We ran PBEsol on B5N4Sb (Imm2) (at the lattice parameters of B5N4As) and found that its density of states within about 0.2 eV of the Fermi level is 0.102 states/eV per atom.

We ran PBEsol on RuAl5 (P-3m1) and found that its density of states within about 0.2 eV of the Fermi level is 0.454 states/eV per atom, its shear modulus (Hill average) is 54.62 GPa, its Young's modulus (Hill average) is 139.9 GPa, its elastic constant C11 is 192.1 GPa, its elastic constant C12 is 61.31 GPa and its elastic constant C13 is 65.22 GPa.

We ran HSE06 on PdCu4Sb (F-43m) (at 4 GPa) and found that its density of states within about 0.2 eV of the Fermi level is 0.340 states/eV per atom.

When KBaV2O6 (Fm-3m) is calculated with HSE06, the density of states within about 0.2 eV of the Fermi level is 0.180 states/eV per atom, the shear modulus (Hill average) is 132.7 GPa, the Young's modulus (Hill average) is 327.1 GPa, the elastic constant C11 is 352.5 GPa, the elastic constant C12 is 129.2 GPa and the elastic constant C44 is 149.0 GPa.

We ran optB88-vdW on MgHfIrZn (F-43m) and found that its density of states within about 0.2 eV of the Fermi level is 0.562 states/eV per atom and its mean Fermi velocity is 4.900 10⁵ m/s.

We ran mBEEF on Ru2NiAl3 (P-3m1) (at 5 GPa) and found that its density of states within about 0.2 eV of the Fermi level is 0.212 states/eV per atom.

When Heusler MnFe2Si (strained +2.4% in shear between [110] and [001]) is calculated with PBEsol, the density of states within about 0.2 eV of the Fermi level is 0.996 states/eV per atom, the mean Fermi velocity is 1.338 10⁵ m/s, the spin polarisation near the Fermi level is 98.09 %, the largest spin moment on one atom is 2.405 μB, the energy relative to the unstrained cell is 3.507 meV/atom and the shear stress is 4.452 GPa.

When Ca2ScN3 (Immm) is calculated with rSCAN (remark: doubtful: a missing or small moment may come from starting with too little spin, or none), the density of states within about 0.2 eV of the Fermi level is 0.948 states/eV per atom.

When L11 PtPd (R-3m) is calculated with r2SCAN, the density of states within about 0.2 eV of the Fermi level is 1.821 states/eV per atom, the mean Fermi velocity is 3.542 10⁵ m/s, the shear modulus (Hill average) is 58.35 GPa, the Young's modulus (Hill average) is 161.5 GPa, the elastic constant C11 is 337.5 GPa and the elastic constant C12 is 191.6 GPa.

When BaNi2Cd (R-3m) is calculated with WC, the density of states within about 0.2 eV of the Fermi level is 0.674 states/eV per atom and the mean Fermi velocity is 4.463 10⁵ m/s.

We ran LDA+SOC on MgYAu2Cd2 (P-3m1) (+0.5% isotropic strain within the (0001) plane) and found that its density of states within about 0.2 eV of the Fermi level is 0.486 states/eV per atom.

When VFeCoIn (F-43m) is calculated with optB88-vdW+SOC (remark: not the ground state), the density of states within about 0.2 eV of the Fermi level is 0.824 states/eV per atom, the largest spin moment on one atom is 0.709 μB and the largest orbital moment on one atom, in size is 0.009 μB.

We ran WC on CsCl-type IrAl (+2.25% isotropic strain within the (110) plane) and found that its density of states within about 0.2 eV of the Fermi level is 0.326 states/eV per atom, its mean Fermi velocity is 3.558 10⁵ m/s, its energy relative to the unstrained cell is 16.43 meV/atom and its mean in-plane stress, positive in tension is 8.301 GPa.

When K2NaAgF6 (Fm-3m) is calculated with PBEsol (remark: doubtful: a missing or small moment may come from starting with too little spin, or none), the density of states within about 0.2 eV of the Fermi level is 0.895 states/eV per atom.

We ran WC on BeTe (Fm-3m) and found that its density of states within about 0.2 eV of the Fermi level is 0.318 states/eV per atom and its mean Fermi velocity is 6.772 10⁵ m/s.

When FeAl (Pm-3m) is measured, the ordered moment is 0 μB (for Fe). We ran mTASK on FeAl (iron monoaluminide) (Pm-3m) and found that its density of states within about 0.2 eV of the Fermi level is 1.197 states/eV per atom, its mean Fermi velocity is 3.171 10⁵ m/s, its spin polarisation near the Fermi level is -80.80 % and its largest spin moment on one atom is 2.353 μB.

When Cu2GeS2Se (Imm2) is calculated with WC, the density of states within about 0.2 eV of the Fermi level is 0.063 states/eV per atom.

When AgPdO2 (Pmmm) is calculated with r2SCAN, the density of states within about 0.2 eV of the Fermi level is 0.402 states/eV per atom, the mean Fermi velocity is 3.380 10⁵ m/s, the shear modulus (Hill average) is 20.84 GPa, the Young's modulus (Hill average) is 59.50 GPa, the Poisson's ratio (Hill average) is 0.427 and the longitudinal speed of sound in a polycrystal is 4.685 km/s.

We ran LDA on TiPdTe4 (P-3m1) (at the lattice parameters of PtPdTe4) (remark: doubtful: the average over energy may be far from the value at the Fermi level itself, and can even change the other way) and found that its density of states within about 0.2 eV of the Fermi level is 0.761 states/eV per atom.

We ran HSE06 on NbPtCu4 (F-43m) and found that its density of states within about 0.2 eV of the Fermi level is 0.423 states/eV per atom, its shear modulus (Hill average) is 90.18 GPa, its Young's modulus (Hill average) is 234.0 GPa, its elastic constant C11 is 314.8 GPa, its elastic constant C12 is 131.1 GPa and its elastic constant C44 is 89.10 GPa.

When SbGa3N2As2 (P3m1) is calculated with HSE06, the density of states within about 0.2 eV of the Fermi level is 0.194 states/eV per atom.

We ran LDA on PtGe2 (Pnnm) and found that its density of states within about 0.2 eV of the Fermi level is 0.349 states/eV per atom.

We ran PBEsol on NiAs-type scandium monotelluride (+3% strain applied along the [11-20] axis) and found that its density of states within about 0.2 eV of the Fermi level is 0.811 states/eV per atom, its energy relative to the unstrained cell is 4.662 meV/atom and its uniaxial stress, positive in tension is 1.910 GPa.

We ran HSE06 on TiNbP2 (P-3m1) and found that its density of states within about 0.2 eV of the Fermi level is 0.551 states/eV per atom, its mean Fermi velocity is 3.875 10⁵ m/s, its shear modulus (Hill average) is 108.7 GPa, its Young's modulus (Hill average) is 269.4 GPa, its elastic constant C11 is 252.8 GPa and its elastic constant C12 is 75.00 GPa.